DFT-PBE predicts that Heusler SnNi<sub>2</sub>Mg has a calculated band gap of 0.00 eV.

DD-r²SCANH with spin-orbit coupling predicts that Mg3WO6 (R3) has a calculated band gap of 5.86 eV.

DFT-PBEsol gives AuV<sub>3</sub>N (Pm-3m) a calculated band gap of 0.00 eV.

hybrid DFT (HSE06) gives α-SnO a calculated band gap of 0.61 eV. Experimentally, it has a band gap of 0.7 eV (indirect, optical absorption).

PBE0 predicts that rutile GeO<sub>2</sub> (P4<sub>2</sub>/mnm) has a calculated band gap of 4.55 eV. In experiments on GeO2 (P42/mnm), the band gap is 4.68 eV (rutile).

DFT-PBE gives IrYP (P-6m2) a calculated band gap of 0.00 eV.

hybrid DFT (HSE06) predicts that AgKO (Cmme) has a calculated band gap of 2.68 eV.

hybrid DFT (HSE06) predicts that CrBaF<sub>8</sub> (P-1) has a calculated band gap of 0.40 eV.

hybrid DFT (HSE06) predicts that HgCs<sub>2</sub>O<sub>2</sub> (I4/mmm) has a calculated band gap of 3.44 eV.

hybrid DFT (HSE06) gives Rb2CdTiSe4 (Fddd) a calculated band gap of 3.05 eV.

HSE06+D3 predicts that Zn2SeIBr (C222) has a calculated band gap of 3.33 eV.

r²SCAN+rVV10 predicts that ZrCuCsSe<sub>3</sub> (Cmcm) has a calculated band gap of 0.50 eV.

hybrid DFT (HSE06) predicts that HgCsBr<sub>3</sub> (P3<sub>1</sub>21) has a calculated band gap of 2.07 eV. Experiment gives HgCsBr3 (trigonal noncentrosymmetric, P32) a band gap of 3.0 eV (powder, UV-vis diffuse reflectance).

hybrid DFT (HSE06) predicts that Ba2PdTiO6 (Fm-3m) has a calculated band gap of 2.09 eV.

DFT-PBEsol predicts that ReMoSc<sub>2</sub>C<sub>4</sub> (P-6m2) has a calculated band gap of 0.00 eV.

DFT-PBEsol gives TlPo (Fm-3m) a calculated band gap of 0.00 eV.

DD-r²SCANH with spin-orbit coupling predicts that NbKSe<sub>2</sub> (P6<sub>3</sub>/mmc) has a calculated band gap of 1.25 eV.

hybrid DFT (HSE06) gives SnTa2O6 (C2/c) a calculated band gap of 3.02 eV.

DFT (r2SCAN) gives MgLi<sub>2</sub>GeS<sub>4</sub> (P-42m) a calculated band gap of 3.54 eV.

hybrid DFT (HSE06) gives Rb<sub>2</sub>GeI<sub>2</sub>Br<sub>2</sub> (Fmm2) a calculated band gap of 1.73 eV.

DFT (r2SCAN) gives SnMg<sub>2</sub>BaGe (I4mm) a calculated band gap of 0.00 eV.

DFT (r2SCAN) predicts that Ti<sub>2</sub>LaRbO<sub>6</sub> (Amm2) has a calculated band gap of 2.53 eV.

rev-vdW-DF2 predicts that SrBaI<sub>2</sub>F<sub>2</sub> (P4mm) has a calculated band gap of 3.92 eV.

DFT (r2SCAN) gives RhAsS (Pmn21) a calculated band gap of 0.37 eV. In the lab, RhAsS (phase not stated) shows a band gap of 1.2 eV.